DFT (PBE) predicts that the strontium hafnium titanium oxide Sr₂HfTiO₆ in C2/m, #12 has a ⟨d⟩ from the Ti site to its 6 NNs of 1.983 Å. PET-MAD-S 1.6 (machine-learned potential) predicts that a sheet of CuTe2Br has a lowest optical-branch frequency at the BZ center (negative for an imaginary mode) of 44.23 cm-1. r2SCAN meta-GGA gives La₃Ta₂N₃O₄ in I4̄m2, #119 (-1.5% strain applied along the [110] axis) a mean strain normal to the load axis of 0.514 %. MACE-MPA-0 (machine-learned potential) gives intermetallic TiTaRuCu in F4̄3m, #216 (at 4 GPa) (remark: without LO-TO splitting) a maximum zone-center phonon frequency (no LO-TO splitting) of 224 cm-1. DFT (PBE) gives intermetallic GdFePt in Imma, #74 (ε_biax = +1.2% in the (001) plane) a longest center-to-vertex distance in the Gd coordination polyhedron of 3.342 Å and a lattice strain Δd/d0 of the (001) planes of -1.215 %. In the lab, unstrained BaMoP2O8 (monoclinic yavapaiite-type, C2/m) shows an ordered moment of 1.42 μB (for Mo, 1.5 K, neutron powder diffraction). DFT (PBEsol) gives yavapaiite-type BaMoP₂O₈ (-2% strain applied along the [001] axis) a maximum spin magnetic moment on a single atom of 1.659 μ_B, an energy difference ΔE with respect to the unstrained lattice of 1.637 meV/atom and a uniaxial stress (+ tensile, − compressive) of -1.681 GPa. DFT (PBE) predicts that the strontium hafnium oxide Sr₄Hf₃O₁₀ in I4/mmm, #139 has a V/N of 14.8 Å^3/atom. DFT (PBEsol) predicts that scandium tantalate in C2/c, #15 has a V/N of 10.9 Å^3/atom. AM05 predicts that barium aluminum tantalate in Fm3̄m, #225 has a lowest optical-branch frequency at the BZ center (negative for an imaginary mode) of 138.7 cm-1. PET-OMat-S (machine-learned potential) gives Ge₉Si in Imm2, #44 an E_form of 0.01 eV atom⁻¹. DFT (PBEsol) predicts that the hafnium vanadium nitride HfVN₂ in Imm2, #44 has a density of 10.52 g/cm³, a mean nearest-neighbour distance of 2.130 Å, an a of 2.911 Å, a length of lattice vector b of 5.529 Å, a length of lattice vector c of 5.049 Å and a ⟨d⟩ from the Hf site to its 6 NNs of 2.191 Å. rev-vdW-DF2 gives Ge₄SSe₃ in Pm, #6 (-0.5% strain applied along the [001] axis) a V/N of 22.7 Å^3/atom.